First-principles data

* monoclinic GeSi$_3$ in Pm, #6, -3% biaxial strain in the (001) plane: PBE mean atomic volume 20.3 Å3/atom
* KScO2 in R-3m: PBE a-axis lattice constant 3.248 Å, c lattice constant 18.48 Å, density 3.424 g/cc, ⟨d$_{NN}$⟩ 2.311 Å, minimum first-shell coordination distance d$_{min}$ of K 2.732 Å, first-shell K bond distance (max.) 2.732 Å [expt.: a = 3.22, c = 18.3 Å (α-NaFeO2 type, powder), density 3.46 g/cm³ (α-NaFeO2 type, powder)]
* orthorhombic WTaIrPt in Pmm2, #25, at 12 GPa: PBE N(E) within ~0.2 eV of E$_F$ 0.652 states/eV per atom, average Fermi velocity 4.303 10⁵ m/s
* trigonal GaAlAs$_2$ in P3m1, #156, +2.4% biaxial strain in the (0001) plane: PBE hole conductivity effective mass (directional harmonic mean) 0.105 mₑ, elastic strain energy 12.03 meV atom⁻¹, mean biaxial stress (tension positive) 3.321 GPa
* Ba3ZrSn2O9 in P-3m1: rigid-ion Morse (force field) G$_{Hill}$ 94.83 GPa, Young's modulus (Voigt–Reuss–Hill average) 237.9 GPa, C$_{11}$ 286.3 GPa, C$_{12}$ 97.68 GPa, C$_{13}$ 99.81 GPa, C$_{33}$ 284.6 GPa
* orthorhombic AlBN$_2$ in Amm2, #38: HSE06@PBE calculated E$_g$ 4.28 eV
* CaNiGa9 in P63/mmc: PBE formation enthalpy -0.24 eV/atom
* orthorhombic TiWO$_5$ in Amm2, #38, +0.75% biaxial strain in the (100) plane: PBE N(E) within ~0.2 eV of E$_F$ 0.076 states/eV per atom, elastic strain energy 1.857 meV atom⁻¹, mean biaxial stress (tension positive) 3.365 GPa
* monoclinic Cd$_3$S$_3$O$_{10}$ in P2$_1$, #4: MACE-MPA-0+D3(BJ) (machine-learned potential) mean atomic volume 13.7 Å3/atom
* rhombohedral GePbC$_2$ in R3m, #160: PBEsol formation enthalpy 1.00 eV/atom
* rock-salt niobium(IV) carbide, -0.8% biaxial strain in the (001) plane: PET-OMat-S (machine-learned potential) (remark: without LO-TO splitting) ω$_{max}$(Γ) 505 cm^-1 [expt.: unstrained NbC (Fm-3m): zone-centre TO phonon 567 cm⁻¹ (zone-centre optical mode, TO and LO not distinguished)]
* orthorhombic HfSi$_5$C$_4$Ge$_2$ in Pmm2, #25, +0.8% biaxial strain in the (100) plane: PET-MAD-S 1.6 (machine-learned potential) mean atomic volume 14.3 Å3/atom
* orthorhombic Zn$_3$PSb in Pmm2, #25, -1.2% biaxial strain in the (001) plane: MACE-MPA-0 (machine-learned potential) mean atomic volume 21.7 Å3/atom
* trigonal Sr$_2$CaO$_3$ in P$\bar{3}$m1, #164: PBE a-axis lattice constant 3.595 Å, c lattice constant 8.819 Å, density 4.431 g/cc, ⟨d$_{NN}$⟩ 2.529 Å, minimum first-shell coordination distance d$_{min}$ of Ca 2.483 Å, first-shell Ca bond distance (max.) 2.483 Å
* Mo4S7Se in Cm, +1.6% biaxial strain in the (100) plane: PBE+D3(BJ) elastic strain energy 6.990 meV atom⁻¹, mean biaxial stress (tension positive) 4.123 GPa
* perovskite sodium magnesium trifluoride in Pnma, #62, +2.25% biaxial strain in the (001) plane: PBEsol mean atomic volume 11.6 Å3/atom [expt.: unstrained NaMgF3 (Pnma): volume 11.27 Å³/atom (275 K, diffraction)]